First-principles data

Sn2CuAg2Ni3 (Pmm2) (+1% isotropic strain within the (001) plane) was studied in LAK, where its computed band gap equals 0.00 eV.

Within PET-OMat-S (machine-learned potential), Co3Pt2Si10 (I4/mmm) is found to have an atomic volume of 14.1 Å³/atom.

nickel phosphorus trisulfide (NiPS3) (C2/m) was studied in optB88-vdW, where its computed band gap equals 0.43 eV. In experiments on it, the band gap is 1.6 eV.

Within r²SCAN+D3(BJ), ordered YBiSe1.5Te1.5 (Cm) (-4.5% isotropic strain within the (100) plane) is found to have a directionally averaged hole effective mass (harmonic mean) of 0.506 m₀, an E_strained − E_unstrained of 36.72 meV per atom and a direction-averaged in-plane stress σip (positive for tension) of -4.367 GPa.

Within PET-OMat-S (machine-learned potential), Ta4Nb3C7 (R-3m) (+1% biaxial strain in the (0001) plane) is found to have an E_strained − E_unstrained of 3.443 meV per atom and a direction-averaged in-plane stress σip (positive for tension) of 4.843 GPa.

Zn6SSe3Te2 (P3m1) (under 1.5 GPa) was studied in GLLB-SC, where its directionally averaged hole effective mass (harmonic mean) equals 0.274 m₀.

Within PBEsol, ZrO2 (Pca21) (+2% biaxial strain in the (100) plane) (remark: doubtful) is found to have an electron effective mass m* of 1.59 m₀.

Within r²SCAN+D3(BJ), zinc sulfide (ZnS) (P3m1) is found to have a computed smallest valence-to-conduction band gap at the same k-point of 2.571 eV. Measurements on ZnS (zincblende, F-43m) find a band gap of 3.54 eV (300 K, direct).

MgGeN2 (R3m) (-0.75% biaxial strain in the (0001) plane) was studied in PBE0@PBE, where its computed band gap equals 2.24 eV. When MgGeN2 (Pna21) is measured, the band gap is 4.28 eV (film, optical transmittance).

Within PBEsol, ordered Cd0.5Zn0.5O (P3m1) (using the HgZnO2 cell parameters) is found to have a mean nearest-neighbor separation of 2.041 Å and a mean Cd-site bond distance (CN = 4) of 2.199 Å.

rocksalt rubidium chloride (Fm-3m) (+1.5% isotropic strain within the (001) plane) was studied in GW (G₀W₀@PBE), where its computed smallest valence-to-conduction band gap at the same k-point equals 7.673 eV. In the lab, unstrained RbCl (Fm-3m) shows a band gap of 8.3 eV.

B2 NbRu (Pm-3m) was studied in PBEsol, where its heat of formation equals -0.15 eV/atom.

An atomically thin sheet of Re3S4Se2 was studied in PBEsol, where its density of states N(E) averaged over approximately EF ± 0.2 eV equals 0.420 states/eV per atom.

Within r2SCAN, NiCoMo2Si2 (R-3m) is found to have a density of states N(E) averaged over approximately EF ± 0.2 eV of 0.600 states/eV per atom.

Within PBE, an atomically thin sheet of GeSb2Se2Te2 (strained +1.5% along both in-plane axes) is found to have an electron effective mass m* of 0.12 m₀.

Within PBE, Mn4CaEuP4 (P2/m) (+0.8% isotropic strain within the (001) plane) is found to have a max. atomic spin moment ms of 6.417 μB, an E_strained − E_unstrained of 1.179 meV per atom and a direction-averaged in-plane stress σip (positive for tension) of 1.541 GPa.

Within r2SCAN, GeSi2O6 (C222) is found to have an atomic volume of 14.5 Å³/atom.

ordered Mg0.2Cd0.2Zn0.6O (R3m) (+1.5% isotropic strain within the (10-10) plane) was studied in PBE, where its atomic volume equals 13.4 Å³/atom.

Ga7P2As5 (R3m) was studied in PBE, where its atomic volume equals 22.9 Å³/atom.

rocksalt lutetium monoselenide (Fm-3m) was studied in PBE, where its N(EF) equals 0.477 states/eV per atom and its average Fermi velocity equals 8.693 10⁵ m/s.

Within GFN1-xTB (tight binding), ordered Sn0.125Si0.375Ge0.5 (P3m1) is found to have a density of states N(E) averaged over approximately EF ± 0.2 eV of 0.102 states/eV per atom.

ordered Cs0.5Rb0.5I (P-3m1) (using the CsRbBr2 cell parameters) was studied in GW (G₀W₀@PBE), where its computed smallest valence-to-conduction band gap at the same k-point equals 6.324 eV.

Re2VTa (P2/m) was studied in PBE, where its volumetric mass density equals 16.38 g/cm³, its mean nearest-neighbor separation equals 2.675 Å, its lattice constant a equals 2.736 Å, its b lattice parameter equals 4.379 Å, its length of lattice vector c equals 5.182 Å and its conventional unit cell angle β equals 99.44 °.

Within SevenNet-0 (machine-learned potential), BiNaO2 (R-3m) is found to have a bulk elastic modulus of 61 GPa.